compound & space group & system & theory & remark & result & lab value \\
\hline
As$_{5}$Cl$_{7}$S$_{7}$ & #1 & - & the learned potential PET-MAD, at its own relaxed structure and not DFT's & - & volume V after geometry optimisation with a machine-learned force field 30.56 Å^3/atom; ML-potential energy of formation for structures optimised with the same potential -0.276 eV atom⁻¹; MLIP energy above competing phases (MLIP-relaxed structures) 194 meV per atom & - \\
hexagonal perovskite Ba$_{3}$NaO$_{9}$Ru$_{2}$ & - & - & DFT-r2SCAN & - & ΔH$_{f}$ -2.12 eV atom⁻¹ & - \\
ClMoS & #216 & - & optB88-vdW & - & crystallographic density D$_{x}$ 4.68 g/cm³ & - \\
AlAs$_{2}$CuMg & #156 & - & DFT-PBE & - & computed band gap 0.00 eV & - \\
FeS$_{4}$V$_{2}$ & #12 & - & DFT-PBEsol & - & crystallographic density D$_{x}$ 4.97 g/cm³; total DOS at the Fermi energy 0.50 per eV per atom & - \\
CaAl2C2 & P-3m1 & - & DFT-PBE & - & crystallographic density D$_{x}$ 2.99 g/cm³; signed distance to the hull of all other phases (positive above) -18 meV per atom; E$_{coh}$ 5.12 eV atom⁻¹ & - \\
CCr$_{2}$Ru$_{2}$ & #164 & - & DFT-r2SCAN & - & largest local moment 1.03 Bohr magnetons; magnetization 0.00 T; magnitude of the spin polarisation P at the Fermi energy 0.0 %; lowest energy among non-FM spin configurations, referenced to FM -21 meV per magnetic atom & - \\
Mn$_{5}$Ni$_{3}$O$_{12}$ & #146 & - & r²SCAN+U & - & largest local moment 4.00 Bohr magnetons; magnetization 0.66 T; lowest energy among non-FM spin configurations, referenced to FM -41 meV per magnetic atom & - \\
AgO & #131 & - & DFT-HSE06 & - & ΔH$_{f}$ 0.19 eV atom⁻¹ & Ag2O2 (P21/c): formation enthalpy -5.8 kcal/mol (298 K) \\
Hg4BrCl & R3m & - & DFT-HSE06 & - & computed band gap 1.66 eV & - \\
LaIrSi-type AsBaPt & - & - & DFT-r2SCAN & - & net magnetic moment μ 0.00 μB/atom & - \\
YCrO4 & I41/a & - & DFT-r2SCAN & the magnetic order is undecided & largest local moment 0.78 Bohr magnetons; magnetization 0.17 T; magnitude of the spin polarisation P at the Fermi energy 100 %; lowest energy among non-FM spin configurations, referenced to FM 1 meV per magnetic atom & - \\
Cs2Sr9Te9 & I4/mmm & - & r²SCAN+rVV10 & - & V/N 43.2 Å^3/atom & - \\
CK$_{2}$O$_{3}$ & #59 & - & DFT-r2SCAN & - & crystallographic density D$_{x}$ 2.19 g/cm³; signed distance to the hull of all other phases (positive above) 56 meV per atom; E$_{coh}$ 4.83 eV atom⁻¹ & CK2O3 (P21/c): density 2.4 g/cm³ \\
AlH$_{4}$Li & #112 & - & DFT-r2SCAN & - & V/N 14.2 Å^3/atom & AlH4Li (P21/c): volume 11.47 Å³/atom (diffraction) \\
B$_{2}$O$_{6}$SbY & #2 & spin-unpolarized & DFT-PBE & - & crystallographic density D$_{x}$ 4.36 g/cm³; E$_{coh}$ 6.25 eV atom⁻¹ & - \\
Br$_{5}$TeThY & #6 & - & rev-vdW-DF2 & - & V/N 30.4 Å^3/atom & - \\
BaPt & Cmcm & - & DFT-PBE & - & crystallographic density D$_{x}$ 9.17 g/cm³; signed distance to the hull of all other phases (positive above) 53 meV per atom; E$_{coh}$ 4.46 eV atom⁻¹; total DOS at the Fermi energy 0.13 per eV per atom & - \\
NiO$_{5}$SiSr$_{2}$ & #123 & - & DFT-r2SCAN & - & net magnetic moment μ 0.00 μB/atom & - \\
RaZnTe2 & Cmc21 & - & DFT-r2SCAN & - & net magnetic moment μ 0.00 μB/atom & - \\
F$_{3}$HgTl & #62 & - & DFT-HSE06 & - & computed band gap 3.88 eV & - \\
BaCoSi2O6 & P-421m & - & r²SCAN+U & - & ΔH$_{f}$ -2.82 eV atom⁻¹ & - \\
OsPtW & #62 & - & DFT-r2SCAN & - & net magnetic moment μ 0.00 μB/atom & - \\
CoF$_{6}$MnNi & #65 & - & r²SCAN+U & - & net magnetic moment μ 0.11 μB/atom & - \\